DFT results

PBE gives KLaTe2 in R-3m, no. 166 (uniaxial [1-100] strain of +1%) an average volume per atom of 39.9 Å3/atom. Experiment gives unstrained KLaTe2 (R-3m) a volume of 38.36 Å³/atom (diffraction). PET-MAD-S 1.6 (machine-learned potential) predicts that Ga2Al2PAs3 in R3m, no. 160 has an average volume per atom of 22.2 Å3/atom. PBE predicts that sodium sulphide in P6_3/mmc, no. 194 has an average volume per atom of 20.8 Å3/atom. Measurements on Na2S (Fm-3m) find a volume of 23.39 Å³/atom (diffraction). PBEsol gives CuPt-ordered In0.5Ga0.5Sb (ε_biax = -1.5% in the (0001) plane) an average volume per atom of 30.9 Å3/atom. PBEsol predicts that lithium hexafluoroaurate in R-3, no. 148 (ε_biax = +1.6% in the (0001) plane) (remark: doubtful) has an average volume per atom of 12.9 Å3/atom. LDA predicts that La2ScNbO7 in Ama2, no. 40 has an average volume per atom of 13.1 Å3/atom. PBEsol predicts that AgBi2S3Br in P2_1/m, no. 11 (uniaxial [100] strain of -1.2%) has an average volume per atom of 23.2 Å3/atom. PBE gives YScO3 in Pmm2 an average volume per atom of 14.3 Å3/atom. SevenNet-0 (machine-learned potential) gives Mg2SrSn2S5 in I4/mmm, no. 139 an average volume per atom of 23.4 Å3/atom. SevenNet-l3i5 (machine-learned potential) gives monoclinic AlNbO4 in C2/m (-1.5% biaxial strain in the (001) plane) an average volume per atom of 12.0 Å3/atom. PET-MAD-S 1.6+D3(BJ) (machine-learned potential) gives 6H-SiC in P63mc (started as P63mc (form 1)) an average volume per atom of 10.2 Å3/atom. In experiments on it, the volume is 10.36 Å³/atom (6-layer polytype, diffraction). PET-OMAD-S (machine-learned potential) gives B2 AlPd in Pm-3m, no. 221 an average volume per atom of 14.1 Å3/atom. PET-OMat-S (machine-learned potential) predicts that HfZrSi2S8 in Pmm2 (at 7.5 GPa) has an average volume per atom of 18.6 Å3/atom. PBE+D3(BJ) gives indium(III) phosphide in R-3m, no. 166 an average volume per atom of 25.9 Å3/atom. In experiments on InP (F-43m), the volume is 25.27 Å³/atom (diffraction). MACE-MPA-0 (machine-learned potential) predicts that Pt4GeV in P-6m2, no. 187 has an average volume per atom of 15.4 Å3/atom. PET-OMAD-S (machine-learned potential) gives ordered Ta0.5Nb0.5N in P-6, no. 174 (uniaxial [0001] strain of +3%) an average volume per atom of 11.5 Å3/atom. rev-vdW-DF2 predicts that TiNbTe4 in P-6m2, no. 187 (at p = 4 GPa) has an average volume per atom of 24.9 Å3/atom. LDA gives K2ZnZrS4 in F-43m, no. 216 an average volume per atom of 36.0 Å3/atom. r2SCAN gives HfZrTi2Ge4Si4 in C222 an average volume per atom of 16.0 Å3/atom. r2SCAN gives YIn2AlN4 in I-4m2, no. 119 an average volume per atom of 12.3 Å3/atom. r2SCAN predicts that Y6ScGaN8 in R-3m, no. 166 has an average volume per atom of 13.6 Å3/atom. r2SCAN predicts that rhombohedral Sb in R-3m has an average volume per atom of 31.6 Å3/atom. As measured, it has a volume of 30.14 Å³/atom (diffraction). r2SCAN gives CsPt2S3 in R-3m, no. 166 an average volume per atom of 26.0 Å3/atom. GFN1-xTB (tight binding) gives Ga5P2As2Sb in Cm, no. 8 (ε_biax = +1% in the (001) plane) an average volume per atom of 24.5 Å3/atom.